With LDA, we obtain for InGa4P2N2Sb (space group Cm) (at 2.5 GPa) a density of states within about 0.2 eV of the Fermi level of 0.102 states/eV per atom. With MACE-MPA-0 (machine-learned potential), we obtain for rhombohedral intermetallic Hf2V3Fe (space group R-3m, #166) a volume of 16 Å³ per atom. With r2SCAN, we obtain for orthorhombic BaTi2O5 (barium dititanate) (space group Pnma, #62) a lattice constant a of 10.28 Å, a lattice constant b of 3.925 Å, a lattice constant c of 10.93 Å, a density of 4.716 g/cm³, a mean distance to the nearest neighbour of 1.944 Å and a shortest distance from O to its first shell of neighbours of 1.748 Å. In the lab, it shows a = 10.238, b = 3.927, c = 10.928 Å (diffraction, on the paper's own axes). In the lab, BaTi2O5 (monoclinic, C2) shows a density of 5.2 g/cm³ (single crystal). Calculations on hexagonal intermetallic FeAg2Al3Ga3 (space group P-62m, #189) with r2SCAN yield a density of states within about 0.2 eV of the Fermi level of 0.570 states/eV per atom. Calculations on triclinic intermetallic Co2Cu2Ni (space group P-1, #2) (ordered, space group P-1, 61% unlike pairs) with HSE06 (remark: doubtful: it includes the strain energy of another functional's geometry) yield an energy relative to the C2/m order of -4.817 meV/atom. With r2SCAN, we obtain for Sc3Au2Al4 (space group C2/m) a formation energy of -0.7 eV per atom. With OFR2, we obtain for trigonal molybdenum nickel silicide MoNi3Si5 (space group P3m1, #156) (remark: doubtful: it includes the strain energy of another functional's geometry) a formation energy of -0.3 eV per atom. Calculations on monoclinic ordered InP0.5As0.5 (space group Pm, #6) (biaxially strained by +2.4% in the (001) plane) with HSE06 yield a calculated band gap of 0.6 eV. Calculations on monoclinic W3HfC2N2 (space group C2/m, #12) with HISS yield a calculated band gap of 0.0 eV. With OFR2, we obtain for tetragonal intermetallic CrPd2Ag (space group P4/mmm, #123) (at p = 16 GPa) a density of states within about 0.2 eV of the Fermi level of 0.652 states/eV per atom, a mean Fermi velocity of 3.637 10⁵ m/s, a spin polarisation near the Fermi level of 68.54 % and a largest spin moment on one atom of 3.260 μB. Calculations on tetragonal copper scandium telluride CuScTe2 (space group P-4m2, #115) with r2SCAN+D3(BJ) yield a lowest optical phonon at the zone centre (negative if imaginary) of 78.54 cm⁻¹. With MACE-MPA-0 (machine-learned potential), we obtain for orthorhombic Co8InSiAl6 (space group Fmmm, #69) a volume of 12 Å³ per atom.